r2SCAN meta-GGA run on tetragonal La₅Mg₂Sn (I4/mmm, #139) finished: volume = 32.4 Å³/atom
r2SCAN meta-GGA run on tetragonal YNi₂Si₂ (P4/nmm, #129) finished: volume = 14.7 Å³/atom; vs measured: YNi2Si2 (I4/mmm): volume 14.97 Å³/atom (diffraction)
r2SCAN+U run on monoclinic NiSb₂F₈ (C2/c, #15) finished: volume = 17.2 Å³/atom
r2SCAN meta-GGA run on FrZn4P3 (P4/mmm) finished: volume = 21.9 Å³/atom
r2SCAN meta-GGA run on orthorhombic Pt₂TiSi (Cmcm, #63) finished: volume = 15.0 Å³/atom
r2SCAN meta-GGA run on Zr3Fe2Rh (P4/mmm) finished: volume = 16.8 Å³/atom
r2SCAN meta-GGA run on LiMgPtSn (F-43m) finished: volume = 16.7 Å³/atom; vs measured: volume 16.36 Å³/atom (diffraction)
r2SCAN meta-GGA run on Ca2PtSnO6 (P21/c) finished: volume = 12.0 Å³/atom
r2SCAN meta-GGA run on tetragonal Li₂TlLaO₄ (I4̄2m, #121) finished: volume = 13.0 Å³/atom
r2SCAN meta-GGA run on orthorhombic SrAu₁₀Sn (Pmmm, #47) finished: volume = 21.0 Å³/atom
r2SCAN+rVV10 run on monoclinic SrNb₄Se₈ (C2/m, #12) finished: volume = 25.4 Å³/atom
r2SCAN meta-GGA run on Yb4Os7Ge6 (Im-3m) finished: volume = 16.6 Å³/atom
r2SCAN meta-GGA run on tetragonal MnRhPtAl (I4̄m2, #119) finished: volume = 14.1 Å³/atom
r2SCAN+rVV10 run on monoclinic Ag₂Pb₃Se₄ (C2/m, #12) finished: volume = 25.5 Å³/atom
r2SCAN meta-GGA run on monoclinic BaLa₃Ru (C2/m, #12) finished: volume = 39.3 Å³/atom
r2SCAN meta-GGA run on Zr2Ga3 (Fdd2) finished: volume = 17.9 Å³/atom; vs measured: volume 17.85 Å³/atom (diffraction)
r2SCAN meta-GGA run on LaRh6Ge4 (P-6m2) finished: volume = 15.7 Å³/atom
r2SCAN meta-GGA run on tetragonal HfNi₂Sn₂ (P4/nmm, #129) finished: volume = 18.0 Å³/atom
r2SCAN meta-GGA run on orthorhombic Zn₂Ga₈Sn (Cmmm, #65) finished: volume = 20.1 Å³/atom
r2SCAN+rVV10 run on BaYAlTe4 (P21/m) finished: volume = 34.2 Å³/atom
r2SCAN meta-GGA run on tetragonal Sc₄Ir₅Al (P4/mmm, #123) finished: volume = 15.9 Å³/atom
r2SCAN meta-GGA run on hexagonal SrPd (P6₃/mmc, #194) finished: volume = 28.1 Å³/atom
r2SCAN+rVV10 run on tetragonal SrSnAs (P4/nmm, #129) finished: volume = 29.8 Å³/atom
r2SCAN meta-GGA run on orthorhombic Mn₃N₄ (Pnma, #62) finished: volume = 9.6 Å³/atom